Calculated properties

Sc₂Ni₃ZnSb₃ (#156) / r2SCAN+rVV10 / computed electronic band gap: 0.00 eV
Ca2TaVO6 (P21/c) / DFT-HSE06 / net spin moment: 0.00 μB/atom
TlInTaWO₆ (#74) / DFT-r2SCAN / shear modulus μ: 89 GPa / tensile modulus: 224 GPa
Na₂Pb₂(SO₄)₃ (#199) / DFT-r2SCAN / atomic volume: 14.4 Å^3/atom
NbIr (P4/mmm) / DFT-PBEsol / atomic volume: 15.6 Å^3/atom [measured: volume = 15.68 Å³/atom (diffraction)]
V6SiC4 (Cmcm) / DFT-r2SCAN / crystal density: 5.67 g/cc / E_compound − E_competing phases: 44 meV per atom / cohesive energy (E_coh): 6.35 eV per atom / DOS(EF): 0.51 per eV per atom
C15 ErPt₂(331) surface / DFT-r2SCAN / surface energy γ: 1.64 J/m2
Cu₂CdSiTe₄ (#82) / DFT-HSE06 / computed electronic band gap: 1.38 eV
Ti₃AuGa₂C₂ (#194) / DFT-r2SCAN / net spin moment: 0.00 μB/atom
Ba3Pd(PF6)8 (Amm2), (010) surface / r2SCAN+rVV10 / surface energy γ: 0.21 J/m2
Zn(NH₂)F (#24) / DFT-HSE06 / computed Eg (direct): 5.52 eV
π-tin selenide(210) surface / r2SCAN+rVV10 / surface energy γ: 0.42 J/m2
Cs₅Ge₃(100) surface (#117) / DFT-r2SCAN / WF: 1.51 eV
Sr₂Nb₅O₉(001) surface (#123), slab: large / RPBE / RPBE ΔE_ads(*H): -0.79 eV
RbTiVS4 (Cm) / DFT-r2SCAN / shear modulus μ: 22 GPa / tensile modulus: 56 GPa
MgMoTeO6 (P21212), neutral Te vacancy / r2SCAN+rVV10 / change in total cell magnetization due to one vacancy: 2 μ_B
AgCdBeAlS4 (Pc) / r2SCAN+rVV10 / tensile modulus: 73 GPa
Sr₂HfSiO₆ (#225) / r2SCAN, of the electrons alone, at long wavelengths / Δn: 0.000 / index of refraction (n): 1.983
Mo₅P₆ (#6) / DFT-r2SCAN / formation energy from the elements: -0.62 eV per atom
AlTi2VO6 (R3) / DFT-r2SCAN / computed electronic band gap: 0.55 eV
cobalt antimony sulfide (CoSbS) (#29) / r2SCAN+rVV10 / formation energy from the elements: -0.38 eV per atom
Mn₄O₄(HF)₂(H₅O₂)(OH)₄F₅(001) surface (#2) / HSE06, as a correction to r2SCAN+rVV10 (remark: from the mean of two faces 0.4 eV apart) / HSE06 ionisation potential (IP): 8.98 eV / HSE06 electron affinity of the most stable surface: 6.34 eV
Hf4Ta2C5 (C2/m) / DFT-r2SCAN / bulk modulus: 234 GPa
Hf4Ta3Hg2B12 (P-3m1) / DFT-r2SCAN / net spin moment: 0.00 μB/atom
Li₂CoN (#191) / DFT-HSE06 / computed Eg (direct): 0.67 eV
KRh₈Sb₅ (#123) / DFT-r2SCAN / shear modulus μ: 37 GPa / tensile modulus: 95 GPa
LaY₂N₃ (#169) / DFT-r2SCAN / formation energy from the elements: -1.70 eV per atom
La₃Al₂B₃O₁₂ (#230) / DFT-r2SCAN / crystal density: 5.61 g/cc / E_compound − E_competing phases: 313 meV per atom / cohesive energy (E_coh): 6.60 eV per atom
CuSeO4 (P-1) / HSE06, on the structure from r2SCAN+U+rVV10 / ion-clamped dielectric constant: 3.46
Ca₂HfTiO₆ (#7) / DFT-r2SCAN / shear modulus μ: 91 GPa / tensile modulus: 229 GPa
Ta₂₉AsN₅₀ (#8), neutral nitrogen vacancy (V_N), N-rich conditions / DFT-r2SCAN / defect formation energy: -0.78 eV
cubic molybdenum monocarbide (#225) / DFT-r2SCAN / net spin moment: 0.00 μB/atom